First-principles data

| crystal | space group | system | theory | remark | result | experimental value |
|---|---|---|---|---|---|---|
| BaVO2H | P4/mmm | - | r2SCAN | - | N(E) within ~0.2 eV of E_F 0.338 states/eV per atom; spin polarisation near the Fermi level 100 %; largest on-site spin moment 1.833 Bohr magnetons | - |
| wurtzite MgSe | P63mc | - | PBEsol | - | electron effective mass 0.19 mₑ | - |
| Mo2Al3 | I4/mmm | - | PBEsol | doubtful | N(E) within ~0.2 eV of E_F 0.525 states/eV per atom | - |
| Ba2IrPtO6 | Fm-3m | - | LAK | - | E_f -1.67 eV atom⁻¹ | - |
| Na2NbBr4I2 | I4/mmm | - | r2SCAN | - | cell volume per atom 33.6 A^3/atom | - |
| YScTl2Te4 | P2/m | - | MS1 | - | calculated smallest direct gap 0.531 eV | - |
| Pd2Ge | P4/nmm | - | HSE06 | - | N(E) within ~0.2 eV of E_F 0.143 states/eV per atom | - |
| AsInO3 | Pnma | - | r2SCAN | - | E_f -1.55 eV atom⁻¹ | - |
| cubic GeSe | - | - | r2SCAN+rVV10 | - | D_calc 5.761 g/cc; mean NN distance 2.796 Å; cell length a 5.591 Å; minimum nearest-neighbour distance for Ge 2.796 Å | a = 5.73 Å (high-temperature cubic B1); GeSe (Pnma): density = 5.6 g/cm³ |
| CoRhCl6 | R-3 | pressurized to 6 GPa | PBEsol | - | magnetic moment per atom 0.00 Bohr magnetons per atom | - |
| CdSnAs2 | Fdd2 | - | PBEsol | - | cell volume per atom 28.0 A^3/atom | - |
| Sn2Pt3S5Se5 | P3m1 | at the lattice parameters of Ti2Pt3S5Se5 | HSE06+D3(BJ) | - | calculated energy band gap 0.33 eV | - |
| Ga2Te5 | Cmc21 | - | evGW@r2SCAN | - | calculated energy band gap 1.52 eV | Ga2Te5 (I4/m): smallest direct gap = 1.36 eV (film, optical absorption corrected for scattering) |
| InScN2 | P-3m1 | on the lattice of GaScN2 | rev-vdW-DF2 | - | bulk modulus K 268 GPa | - |
| Sr2NiTeO6 | Immm | spin spiral with a rotation angle of 120° | HSE06 | - | calculated energy band gap 3.37 eV | Sr2NiTeO6 (C2/m): optical gap = 3.97 eV (at room temperature, by diffuse reflectance, on a powder) |
| Mn2C | Pnnm | spin spiral with a rotation angle of 90° | LDA | - | magnetic moment per atom 0.00 Bohr magnetons per atom | - |